CdInGaSe4 (space group I-4) by PBEsol (remark: doubtful) => orientationally averaged electronic relative permittivity εr,∞ 8.250, n_avg (long-wavelength limit, mean over directions) 2.872
GaBN2 (space group P3m1) by PBEsol => orientationally averaged electronic relative permittivity εr,∞ 5.460, n_avg (long-wavelength limit, mean over directions) 2.337, refractive index difference ne − no 0.085
HfSnO4 (space group Pmma) by r²SCAN => orientationally averaged electronic relative permittivity εr,∞ 2.830, n_avg (long-wavelength limit, mean over directions) 1.682
LiH (space group Fm-3m) by r²SCAN => orientationally averaged electronic relative permittivity εr,∞ 3.895; vs measured: electronic permittivity = 3.61
Nb2AsPO10 (space group P-4m2) by PBE => orientationally averaged electronic relative permittivity εr,∞ 4.117
NaLiNb2O6 (space group C2/c) by r²SCAN => orientationally averaged electronic relative permittivity εr,∞ 3.706, n_avg (long-wavelength limit, mean over directions) 1.925
Al2InB3N6 (space group P31m) by PBEsol => orientationally averaged electronic relative permittivity εr,∞ 5.571, n_avg (long-wavelength limit, mean over directions) 2.360, refractive index difference ne − no 0.045
TiSiO4 (space group Cmmm) by PBE (remark: doubtful) => orientationally averaged electronic relative permittivity εr,∞ 5.736, n_avg (long-wavelength limit, mean over directions) 2.395
high-pressure rhombohedral KO3Cl by PBEsol => orientationally averaged electronic relative permittivity εr,∞ 2.451, n_avg (long-wavelength limit, mean over directions) 1.565, refractive index difference ne − no -0.122; vs measured: KO3Cl (P21/m): size of the birefringence = 0.115 (at 589 nm); KO3Cl (monoclinic, P21/m): refractive index = 1.409 (at 589 nm, lower of two listed indices)
zinc-blende CuCl (space group F-43m) by PBEsol (remark: doubtful: differences from other cells or methods may come from unequal k-meshes, smearings or other settings) => orientationally averaged electronic relative permittivity εr,∞ 5.916; vs measured: electronic permittivity = 3.61 (γ, 298 K)
Li4Zn4As3P (space group P-43m) by PBE (remark: doubtful) => orientationally averaged electronic relative permittivity εr,∞ 12.52, n_avg (long-wavelength limit, mean over directions) 3.538
Zn2TeSe (space group P-4m2) by PBEsol (remark: doubtful) => orientationally averaged electronic relative permittivity εr,∞ 8.393